Simulation summary

Formula, Space group, System, Functional, Remark, Result, experimental value
Al2NP, "Pmc21, #26", -, DFT (r2SCAN), -, E_form -1.0 eV per atom, -
Li2GeSe3, Imm2, -, HSE12s+SOC, -, average volume per atom 23 Å^3/atom, -
TaWGeSi3, "P4mm, #99", +1.6% (100) biaxial strain, r2SCAN-L, -, electronic density of states near the Fermi level (within about 0.2 eV) 0.241 states/eV per atom, -
Rh5Sb3, "Cmmm, #65", -, PET-OMat-S (machine-learned potential), without LO-TO splitting, highest-frequency Γ mode without LO–TO splitting 232 1/cm, -
Al4N3P, P-43m, "+2.25% biaxial strain in the (001) plane, other dimensions held", DFT (r2SCAN), -, E(ε) − E(0) 13.68 meV per atom; mean in-plane stress σ∥ (positive = tensile) 7.553 GPa, -
CoPd3, "P4/mmm, #123", -2% (001) biaxial strain, hybrid DFT (HSE06), -, electronic density of states near the Fermi level (within about 0.2 eV) 0.327 states/eV per atom; spin polarization P close to the Fermi level -29.75 %; largest local spin magnetic moment μ_spin 2.490 μB; E(ε) − E(0) 5.881 meV per atom; mean in-plane stress σ∥ (positive = tensile) -4.236 GPa, "unstrained CoPd3 (phase not stated): ordered moment 2 μB (for Co, neutron diffraction)"
VAg3, "Pm-3m, #221", same cell size and shape as VPd3, DFT-PBEsol, without LO-TO splitting, highest-frequency Γ mode without LO–TO splitting 273 1/cm, -
β-cristobalite SiO2, "I-42d, #122", -2% [110] uniaxial strain, DFT-PBEsol, -, average volume per atom 15 Å^3/atom, unstrained SiO2 (P3121): volume 12.62 Å³/atom (diffraction)
ordered CdSe0.5Te0.5, "R3m, #160", -, GW (G0W0 from HSE06), -, theoretical band gap 1.3 eV, -
Ga2GeTe, "I-42d, #122", at 4 GPa, DFT (r2SCAN), -, average volume per atom 25 Å^3/atom, -
NaTe, "P-1, #2", -, hybrid DFT (HSE06), -, mass per unit volume 3.517 g/cc; mean nearest-neighbour (NN) spacing 2.981 Å; a-axis length 5.275 Å; b 5.468 Å; c 6.124 Å; average distance from the Te site to the atoms in its nearest-neighbour shell 2.832 Å, -
SAt, "P-1, #2", -, rVV10, -, average volume per atom 38 Å^3/atom, -
MgGaAlO4, "R3m, #160", -, MACE-MPA-0 (machine-learned potential), -, E_form -2.6 eV per atom, -
IrClBr3, "Cc, #9", -, rVV10, doubtful, lowest Γ-point phonon frequency excluding acoustic modes (imaginary reported as negative) 41.91 1/cm, -
La3YS6, "P3m1, #156", -0.5% (11-20) biaxial strain, r2SCAN50, -, theoretical minimum direct band gap 5.552 eV, -
ordered Mg0.25Cd0.5Hg0.25Te, "P2/m, #10", -, DFT (r2SCAN), -, average volume per atom 28 Å^3/atom, -
Li2HgSiSe3Te, Cm, -, DFT-PBEsol, -, electron band mass 0.15 m_e, -
BaCaZnSb2, Cmc21, -, AK13, -, hole effective mass (harmonic mean over directions) 0.463 m_e, -
MgIn2, "Cmmm, #65", -, PET-OMAD-S (machine-learned potential), -, maximum phonon frequency at Γ (simulation cell) 237.5 1/cm, -
Sc4AgAl3, "Pmmm, #47", -, hybrid DFT (HSE06), -, theoretical band gap 0.0 eV, -
half-Heusler LuNiSb, "F-43m, #216", at 2 GPa, DFT-PBEsol, -, Poisson's ratio from the Hill-averaged bulk and shear moduli 0.246; isotropic aggregate VP 4.556 km s⁻¹; polycrystalline shear wave velocity 2.643 km s⁻¹; Debye temperature from elastic wave velocities 325.2 K, "LuNiSb (F-43m) at ambient pressure: longitudinal speed of sound 4.5 km/s (polycrystal, 295 K, ultrasonic pulse measurement), transverse speed of sound 2.585 km/s (polycrystal, 295 K, ultrasonic pulse measurement)"
Ta3Ir, "Pm-3n, #223", -, MACE-MPA-0 (machine-learned potential), -, E_form -0.5 eV per atom, -
Ca2Sn2AsP, P4mm, -, PET-MAD-S 1.6 (machine-learned potential), -, lowest Γ-point phonon frequency excluding acoustic modes (imaginary reported as negative) 37.65 1/cm, -
BaTl2Se4, "Cccm, #66", -, DFT (r2SCAN), -, E_form -0.9 eV per atom, -
Sr4S2BrCl3, Cm, -, hybrid DFT (HSE06), -, theoretical band gap 4.8 eV, -
RbNiPF6, "P3, #143", -, hybrid DFT (HSE06), without LO-TO splitting, highest-frequency Γ mode without LO–TO splitting 841 1/cm, -
In3GaP2Sb2, Cm, -, HSEsol, -, theoretical minimum direct band gap 0.239 eV, -
B2 BaTe, -, at 6 GPa, hybrid DFT (HSE06), -, average volume per atom 33 Å^3/atom, BaTe (Fm-3m) at ambient pressure: volume 42.62 Å³/atom (diffraction)
Na2BaSrSb2, P-4m2, -, N12, -, average volume per atom 38 Å^3/atom, -
SrZrO3, "R3c, #161", -, hybrid DFT (HSE06), -, theoretical band gap 5.4 eV, -
Nb3Ru, "Fm-3m, #225", at 15 GPa, DFT-PBEsol, -, lowest Γ-point phonon frequency excluding acoustic modes (imaginary reported as negative) 220.6 1/cm, -
ZrWV2, "Fm-3m, #225", -, MACE-MPA-0 (machine-learned potential), -, lowest Γ-point phonon frequency excluding acoustic modes (imaginary reported as negative) 144.5 1/cm, -